When monoclinic Ag₂Al₂SSe₂Te (No. 5) (under biaxial strain of +0.5% in the (001) plane) is calculated with DFT (r2SCAN), the cell volume per atom is 25.2 Å³ per atom.
We ran r2SCAN+SOC on orthorhombic CoLa₂MnSi₆ (No. 38) (under biaxial strain of -2.25% in the (001) plane) and found that its cell volume per atom is 16.6 Å³ per atom.
When tetragonal Mo₅Nb₂Ta (No. 139) is calculated with DFT-LDA, the cell volume per atom is 15.7 Å³ per atom.
We ran DFT (r2SCAN) on orthorhombic Al₂O₅Zn₂ (No. 46) and found that its cell volume per atom is 9.8 Å³ per atom.
We ran DFT (PBEsol) on tetragonal CSn₂ (No. 119) and found that its cell volume per atom is 21.5 Å³ per atom.
In the lab, NbAu2 (P6/mmm) shows a volume of 16.69 Å³/atom (diffraction). We ran DFT (r2SCAN) on NbAu2 (P6/mmm) and found that its cell volume per atom is 17.2 Å³ per atom.
When orthorhombic HfO₆Pb₂Sn (No. 44) is calculated with DFT (PBEsol), the cell volume per atom is 15.0 Å³ per atom.
When orthorhombic MoNb (No. 35) is calculated with PET-OMAD-S (machine-learned potential), the cell volume per atom is 16.3 Å³ per atom.
When trigonal Ag₂Cu₂MgSr (No. 164) is calculated with r2SCAN-L, the cell volume per atom is 20.8 Å³ per atom.
We ran MACE-MPA-0+D3(BJ) (machine-learned potential) on monoclinic Br₂Sr₂Te (No. 12) and found that its cell volume per atom is 36.4 Å³ per atom.
We ran GFN1-xTB (tight binding) on rhombohedral ordered AlP₀.₅As₀.₅ (No. 166) (under biaxial strain of +2.4% in the (0001) plane) and found that its cell volume per atom is 17.3 Å³ per atom.
We ran PET-OMat-S (machine-learned potential) on Y2IrAuC (P4/mmm) and found that its cell volume per atom is 19.4 Å³ per atom.
When tetragonal AlAs₄Ga₂Y (No. 121) is calculated with DFT (PBEsol), the cell volume per atom is 25.2 Å³ per atom.
When orthorhombic Fe₂Mn (No. 63) (under biaxial strain of +1.2% in the (100) plane) is calculated with MEAM (force field), the cell volume per atom is 12.1 Å³ per atom.
When tetragonal Al₄LaTi₅ (No. 123) is calculated with DFT (PBEsol), the cell volume per atom is 17.5 Å³ per atom.
When orthorhombic LuSi (lutetium monosilicide) (No. 63) is calculated with hybrid DFT (HSE06), the cell volume per atom is 20.1 Å³ per atom.